Simulation summary

At the DFT-PBEsol level, monoclinic AgCuIn4 (C2/m, No. 12) (remark: doubtful: it relaxed to a cell whose proportions differ from the given one's by over 8%) shows an average volume per atom of 20.8 Å3/atom.
Experiment gives InSe (P63/mmc) a band gap of 1.34 eV (as the energy of the lowest free exciton, at 17 K, by optical absorption, on a single crystal). At the HSE06+D3 level, β-InSe (uniaxially strained by -1% along [0001]) shows a calculated bandgap of 1.20 eV.